Sc3InYN5 in Imm2 by PBEsol => volume 12.1 Å^3/atom
LaCuAgGe2 in I-4m2 by r2SCAN => volume 19.6 Å^3/atom
ScAsO4 in I41/a by r2SCAN => volume 10.3 Å^3/atom
marcasite FeS2 in Pnnm, at 2 GPa by PBEsol => volume 12.9 Å^3/atom; vs measured: FeS2 (Pnnm) at ambient pressure: volume 13.61 Å³/atom (diffraction)
TaNi6Ga in P4/mmm by r2SCAN => volume 11.5 Å^3/atom
Sc6InN7 in I4/mmm by N12 => volume 11.2 Å^3/atom
AgGaP2Se5S in P1 by LDA => volume 22.1 Å^3/atom
Sr3Se2Te in P-3m1 by LDA => volume 30.6 Å^3/atom
MoO2 in Fm-3m by PBEsol => volume 9.8 Å^3/atom; vs measured: MoO2 (P21/c): volume 10.83 Å³/atom (diffraction)
Zr2CSn MAX phase by SevenNet-0 (machine-learned potential) => volume 18.3 Å^3/atom
CuSeO3 in P-1 by LDA+U (remark: not the ground state) => volume 12.5 Å^3/atom; vs measured: CuSeO3 (P21/c): volume 13.36 Å³/atom (diffraction)
ScMgPd6 in P4/mmm by PBEsol => volume 15.1 Å^3/atom
L12 Co3Pt by EAM (force field) => volume 11.9 Å^3/atom
LiGaS2 in P-4m2 by rSCAN => volume 19.6 Å^3/atom; vs measured: LiGaS2 (Pna21): volume 19.90 Å³/atom (diffraction)
NbZrAg in I4mm by PBEsol => volume 18.5 Å^3/atom
AuPt2Zn in I-4m2 by r2SCAN+rVV10 => volume 15.2 Å^3/atom
K2MgSiS4 in I-42m by PET-OMAD-S (machine-learned potential) => volume 22.8 Å^3/atom
TiRhCu in C2/c, +4.5% biaxial strain in the (010) plane by MACE-MPA-0 (machine-learned potential) => volume 15.0 Å^3/atom
La2Sc2Sn2N in I4/mmm by PBEsol => volume 23.7 Å^3/atom
TiPtSi in Pnma by r2SCAN => volume 14.8 Å^3/atom
MgTi2Au3 in P4/mmm by HSE06 => volume 17.2 Å^3/atom
Cd5OTe4 in I-4m2 by r2SCAN => volume 30.0 Å^3/atom
ilmenite-type ZnGeO3, biaxial ε∥ = +2.4%, (0001) plane by PBEsol => volume 10.2 Å^3/atom
AgCuAl4 in P4/mcc by PBEsol => volume 15.9 Å^3/atom